Computed values

[SevenNet-0+D3(BJ) (machine-learned potential)] tetragonal SnSiO₄ (space group I4₁md) (remark: without LO-TO splitting): ω_max(Γ) = 849 cm^-1
[GFN1-xTB (tight binding)] rhombohedral Ga₅AlN₆ (space group R3) (remark: without LO-TO splitting): ω_max(Γ) = 500 cm^-1
[MACE-MPA-0 (machine-learned potential)] hexagonal CsBa₂AsCl₂ (space group P-6m2), [11-20] axis strained uniaxially by +2.25% (remark: without LO-TO splitting): ω_max(Γ) = 152 cm^-1
[optB88-vdW] tetragonal Tc₂Al (space group I4/mmm), [001] axis strained uniaxially by -2.25% (remark: without LO-TO splitting): ω_max(Γ) = 333 cm^-1
[PBE] zinc-blende InP (space group F-43m) (remark: without LO-TO splitting): ω_max(Γ) = 285 cm^-1; vs measured: highest zone-centre phonon 302 cm⁻¹ (zinc blende, confocal micro-Raman)
[PET-MAD-S 1.6 (machine-learned potential)] beta-Ti₃Au, (001) in-plane biaxial strain of +1.6% (remark: without LO-TO splitting): ω_max(Γ) = 295 cm^-1
[PBE+D3(BJ)] hexagonal GaTe (space group P6₃/mmc) (remark: without LO-TO splitting): ω_max(Γ) = 281 cm^-1; vs measured: GaTe (P63/mmc): highest zone-centre phonon 287 cm⁻¹ (by Raman spectroscopy, on a film)
[PET-OMat-S (machine-learned potential)] tetragonal PbSi₂C₃ (space group I-4m2) (remark: without LO-TO splitting): ω_max(Γ) = 733 cm^-1
[PBE] TiN (remark: without LO-TO splitting): ω_max(Γ) = 505 cm^-1
[PET-MAD-S 1.6+D3(BJ) (machine-learned potential)] rhombohedral BeCdSSe (space group R3m) (remark: without LO-TO splitting): ω_max(Γ) = 607 cm^-1
[BLYP] tetragonal Hg₂TeS (space group P-4m2) (remark: without LO-TO splitting): ω_max(Γ) = 177 cm^-1
[MACE-MPA-0 (machine-learned potential)] HfZrN2O (space group Cm) (remark: without LO-TO splitting): ω_max(Γ) = 686 cm^-1
[PBEsol] tetragonal TaAs (space group I4₁md), (001) in-plane biaxial strain of -1% (remark: without LO-TO splitting): ω_max(Γ) = 260 cm^-1; vs measured: unstrained TaAs (non-centrosymmetric body-centred tetragonal, I41md): highest zone-centre phonon 260.9 cm⁻¹ (single crystal, 300 K, polarized Raman scattering)
[PBEsol] Sc2CH2 (space group I-4m2) (remark: without LO-TO splitting): ω_max(Γ) = 1656 cm^-1
[PBE+D3(BJ)] trigonal CdHgSeTe (space group P3m1), -1.5% [0001] uniaxial strain, lateral dimensions fixed (remark: without LO-TO splitting): ω_max(Γ) = 176 cm^-1
[GFN1-xTB (tight binding)] trigonal GaAl₂As₃ (space group P3m1) (remark: without LO-TO splitting): ω_max(Γ) = 349 cm^-1
[AM05] tetragonal PtNiGa₂ (space group P4/mmm) (remark: without LO-TO splitting): ω_max(Γ) = 227 cm^-1
[PET-OMAD-S (machine-learned potential)] tetragonal CuO (space group P4₂/mnm) (remark: without LO-TO splitting): ω_max(Γ) = 534 cm^-1; vs measured: CuO (monoclinic tenorite, C2/c): highest zone-centre phonon 633.5 cm⁻¹ (powder, in situ Raman)
[PET-OMAD-S (machine-learned potential)] tetragonal GeMgSeTe (space group P4/mmm) (remark: without LO-TO splitting): ω_max(Γ) = 253 cm^-1
[CHGNet 0.3.0 (machine-learned potential)] CaF2-type CoSi₂, +2.4% biaxial strain in (001), no Poisson relaxation (remark: without LO-TO splitting): ω_max(Γ) = 200 cm^-1
[PBE] cubic TiH₂ (remark: without LO-TO splitting): ω_max(Γ) = 1290 cm^-1
[PW91] CsCl-type PtAl (remark: without LO-TO splitting): ω_max(Γ) = 204 cm^-1
[optB88-vdW] tetragonal ReTcO₆ (space group P4/mmm) (remark: without LO-TO splitting): ω_max(Γ) = 890 cm^-1
[CHGNet 0.3.0 (machine-learned potential)] marcasite-type RuP₂ (space group Pnnm), +3% biaxial strain in (100), no Poisson relaxation (remark: without LO-TO splitting): ω_max(Γ) = 293 cm^-1